RbSmGeSe4 (P212121): theory against experiment

Volume: calculated: HSE06+D3 28.42 Å³/atom; r²SCAN+rVV10 29.76 Å³/atom | expt.: 29.92 Å³/atom (298 K, diffraction)
Density: calculated: r²SCAN+rVV10 4.98 g/cm³; HSE06+D3 5.21 g/cm³ | expt.: 4.95 g/cm³ (orthorhombic, calculated from X-ray cell)